DFT results

DFT-HSE06 predicts that B2 RhGa in Pm-3m has a ΔHf of -0.9 eV atom⁻¹. Experimentally, it has a formation enthalpy of -146 kJ/mol, or -0.759 eV per atom (give or take 0.024, by direct synthesis calorimetry). r²SCAN0 predicts that NaIn(TeO₃)₂ in Pbca has a theoretical min. direct gap of 5.47 eV.